DFT results

Task: estimate the GGA-PBEsol result for ZrPdNi2Si4 in Pm.
Answer: average volume per atom 14.0 Å³/atom

Q: What does GGA-PBEsol give for In2Ga3As5 in I-4m2?
A: The average volume per atom is 24.8 Å³/atom.

Q: What does SCAN give for Fe in Fm-3m (remark: doubtful)?
A: The average volume per atom is 9.8 Å³/atom.
Measurements on it find a volume of 11.58 Å³/atom (diffraction).

Q: What does GGA-PBEsol give for YScAl2O6 in P2_1/c (at 5 GPa)?
A: The average volume per atom is 10.9 Å³/atom.

Q: What does AM05 give for MgLa2GeO6 in P4/mmm?
A: The average volume per atom is 11.6 Å³/atom.

Task: estimate the GFN1-xTB (tight binding) result for tsumoite (BiTe).
Answer: average volume per atom 30.9 Å³/atom
In the lab, it shows a volume of 33.89 Å³/atom (diffraction).

Task: estimate the PET-OMat-S (machine-learned potential) result for Sn5Se2Te3 in R-3m.
Answer: average volume per atom 30.7 Å³/atom

Q: What does PET-OMat-S (machine-learned potential) give for Zr2Nb3N5 in R-3m (at 20 GPa)?
A: The average volume per atom is 10.7 Å³/atom.